Formula & Symmetry & System & observed & Method & Remark & Result \\
\hline
GaTlPAs & Pmm2, no. 25 & - & - & DFT (LDA) & without LO-TO splitting & maximum zone-center phonon frequency (no LO-TO splitting) 320 cm⁻¹ \\
1T-TiS2 & P-3m1, no. 164 & biaxially strained by -1% in the (0001) plane & unstrained TiS2 (1T, P-3m1): band gap 0.17 eV & hybrid DFT (HSE06) & doubtful: the step to a band edge, which was taken from another method's bands, may not hold here & calculated VBM–CBM gap 0.4 eV \\
TiTaSi4 & Amm2, no. 38 & - & - & DFT (LDA) & - & density of states N(E) averaged over approximately E_F ± 0.2 eV 0.418 states/eV per atom \\
quartz-type GeO2 & - & biaxially strained by +2.4% in the (0001) plane & unstrained GeO2 (P3221): volume 13.53 Å³/atom (diffraction) & DFT (PBE) & - & cell volume per atom 15 Å3/atom \\
SnZnO2 & P21/m, no. 11 & - & - & rev-vdW-DF2 & - & electron band mass 0.43 mₑ \\
HgCsBr3 & Pm-3m, no. 221 & uniaxial strain ∥ [111]: -1% & unstrained HgCsBr3 (trigonal noncentrosymmetric, P32): band gap 3.0 eV (powder, UV-vis diffuse reflectance) & hybrid DFT (HSE06) & - & calculated VBM–CBM gap 0.0 eV \\
Mo2W2S5Se3 & Pm, no. 6 & uniaxial strain ∥ [100]: +1.2% & - & PBE+D3(BJ) & - & longest Mo–X distance (X = first-shell neighbor) 2.540 Å; average lateral strain -0.211 % \\
BaCa3O4 & C2/m & -0.75% biaxial strain in the (010) plane & - & DFT (PBE) & - & calculated VBM–CBM gap 2.9 eV \\